Calculated properties

According to r2SCAN+rVV10, V2AlC MAX phase [P63/mmc] has an average volume per atom of 11.8 Å³ per atom.
At the DFT-r2SCAN level, Ruddlesden–Popper K2SrTa2O7 shows an average volume per atom of 14.4 Å³ per atom. Experiment gives K2SrTa2O7 (I4/mmm) a volume of 14.42 Å³/atom (diffraction).